{"formula": "Ir2O5", "sg": "C2/c", "xc": "DFT-r2SCAN", "volume [Å3/atom]": 10.6}
{"formula": "AgTiF6", "sg": "P-1", "measured": "volume = 14.10 Å³/atom (diffraction)", "xc": "r2SCAN+U+rVV10", "volume [Å3/atom]": 13.2}
{"formula": "half-Heusler MgCuSb", "sg": "F-43m", "measured": "volume = 19.55 Å³/atom (diffraction)", "xc": "r2SCAN+rVV10", "volume [Å3/atom]": 19.5}
{"formula": "Cs2Pd3", "sg": "R-3m", "xc": "DFT-r2SCAN", "volume [Å3/atom]": 33.7}
{"formula": "ZrPtGe", "sg": "Pnma", "case": "no spin", "measured": "ZrPtGe (Pnma): volume = 16.91 Å³/atom (295 K, diffraction)", "xc": "DFT-HSE06", "volume [Å3/atom]": 17.0}
{"formula": "CeFeCo", "sg": "Imma", "xc": "DFT-r2SCAN", "volume [Å3/atom]": 15.9}
{"formula": "InGeSe", "sg": "R-3m", "xc": "vdW-DF-cx", "volume [Å3/atom]": 27.2}
{"formula": "Ti2BC", "sg": "Cmcm", "xc": "DFT-r2SCAN", "volume [Å3/atom]": 10.5}
{"formula": "Ba5Bi2Te2S6", "sg": "P-3m1", "xc": "r2SCAN+rVV10", "volume [Å3/atom]": 32.4}
{"formula": "Mg15Si", "sg": "P-6m2", "xc": "DFT-r2SCAN", "volume [Å3/atom]": 21.8}
{"formula": "Hf2Be3", "sg": "Cmcm", "xc": "DFT-r2SCAN", "volume [Å3/atom]": 14.0}
{"formula": "La2CCl", "sg": "R-3m", "measured": "volume = 23.54 Å³/atom (diffraction)", "xc": "DFT-r2SCAN", "volume [Å3/atom]": 23.7}
{"formula": "SbPO4", "sg": "P21/m", "xc": "HSE06+D3", "volume [Å3/atom]": 13.4}
{"formula": "ScNiH3", "sg": "Cmcm", "xc": "DFT-r2SCAN", "volume [Å3/atom]": 7.8}
{"formula": "K2SiAs2", "sg": "Ibam", "xc": "DFT-r2SCAN", "volume [Å3/atom]": 29.6}
{"formula": "MnFeAl12", "sg": "Amm2", "xc": "DFT-r2SCAN", "volume [Å3/atom]": 14.9}
{"formula": "NaNbS2", "sg": "P63/mmc", "measured": "volume = 17.81 Å³/atom (diffraction)", "xc": "DFT-r2SCAN", "volume [Å3/atom]": 17.9}
{"formula": "Ta4ZnB", "sg": "P4/mcc", "xc": "DFT-r2SCAN", "volume [Å3/atom]": 15.0}
{"formula": "SrB4O6F2", "sg": "P-1", "xc": "DFT-r2SCAN", "volume [Å3/atom]": 12.2}
{"formula": "chalcopyrite LiInSe2", "xc": "DFT-HSE06", "volume [Å3/atom]": 26.3}
{"formula": "ThFeAl4", "sg": "Cmcm", "xc": "DFT-r2SCAN", "volume [Å3/atom]": 18.2}
{"formula": "CsRbSe3", "sg": "Cmc21", "xc": "r2SCAN+rVV10", "volume [Å3/atom]": 35.0}
{"formula": "Ag2I3Cl", "sg": "P-1", "xc": "r2SCAN+rVV10", "volume [Å3/atom]": 30.8}
{"formula": "AgCuGa2O4", "sg": "P-6m2", "xc": "DFT-r2SCAN", "volume [Å3/atom]": 11.5}
{"formula": "AlB2-type BaGa2", "xc": "r2SCAN+rVV10", "volume [Å3/atom]": 28.4}
{"formula": "CuCdGaS3", "sg": "Cc", "xc": "HSE06+D3", "volume [Å3/atom]": 20.1}
{"formula": "MnCrF5", "sg": "C2/c", "measured": "volume = 13.26 Å³/atom (diffraction)", "xc": "r2SCAN+U", "volume [Å3/atom]": 12.9}
{"formula": "NbNiB2", "sg": "Pnma", "xc": "DFT-r2SCAN", "volume [Å3/atom]": 9.6}
{"formula": "half-Heusler ScPtSb", "xc": "DFT-r2SCAN", "volume [Å3/atom]": 21.4}
{"formula": "K2Ga2Sb2O7", "sg": "P-3m1", "xc": "DFT-r2SCAN", "volume [Å3/atom]": 18.1}
{"formula": "Ge3Te2I2", "sg": "R-3m", "xc": "r2SCAN+rVV10", "volume [Å3/atom]": 30.2}
{"formula": "Sc6S5", "sg": "C2/m", "xc": "DFT-r2SCAN", "volume [Å3/atom]": 18.7}